## CaNi4O8 (R-3m)
r²SCAN+U+rVV10 results
elongation of the equilibrium shape: 1
flatness of the equilibrium shape: 1.07
mean surface energy of the equilibrium shape: 1.15 J/m²
formation energy of a 5 nm particle: -1.125 eV per atom
sphericity of the equilibrium shape: 0.90

## Hf₅NbC₆ (P3₁12)
r2SCAN meta-GGA results
volume: 12.2 Å³/atom

## AgCuMgSiTe₃Se (P1)
HSE06 hybrid DFT results
complexity factor of the holes in HSE06: 1.0
hole mass in HSE06, in the lightest direction: 0.26 mₑ
hole mass in HSE06, in the heaviest direction: 0.97 mₑ
least vertical distance from the holes' band to the next, near its edge, in HSE06: 0.06 eV
assured complexity factor of the holes in HSE06: 1.0
assured density-of-states mass of the holes in HSE06: 0.47 mₑ

## PtInSb (F-43m)
r2SCAN meta-GGA results
formation energy: -0.46 eV/atom

## SrBe11Se12 (P-31m)
HSE06 hybrid DFT results
volume: 16.6 Å³/atom

## Pd4InAl (P21/m), (001) surface
RPBE results
adsorption energy of H by RPBE: -0.21 eV

## K₂Ca₉Ni₆Ru₁₈P₂₄ (Cmm2), element: P
r²SCAN, initial state alone results
mean initial-state estimate of the P 2p3/2 binding energy: 128.93 eV
range of the initial-state estimates of P 2p3/2 over the sites: 0.86 eV

## Ni₂MoO₆ (Pbcn)
r²SCAN+U results
largest atomic moment: 1.78 μB
magnetisation: 0.00 T
lead of parallel spins over the best other order: -9 meV per magnetic atom

## MgGa₂GeP₄ (I-4)
DD-r²SCANH with spin-orbit coupling results
excess of the least direct gap over the band gap by DD-r2SCANH: 0.11 eV

## Ta₅Nb₂Te (Pmmm)
r2SCAN meta-GGA results
bulk modulus: 190 GPa

## La₄O₅Te (I-4)
HSE06 hybrid DFT results
calculated band gap: 2.81 eV

## Ag₄SnGe₃P₄H₁₂I₈Br₄ (P1)
HSE06 hybrid DFT results
volume: 28.6 Å³/atom

## Pt2NiAl (I4/mmm)
r²SCAN+rVV10 results
magnetic moment: 0.00 μB/atom

## Sc₂ZrRe₃Os₂ (R-3m), (02-21) facet
r2SCAN meta-GGA results
work function: 3.03 eV

## AgGaTe2 (I-42d)
r²SCAN+rVV10 results
volume: 30.1 Å³/atom
experiment: volume = 29.51 Å³/atom (diffraction)

## MgSc₆N₇ (R-3)
r2SCAN meta-GGA results
magnetic moment: 0.00 μB/atom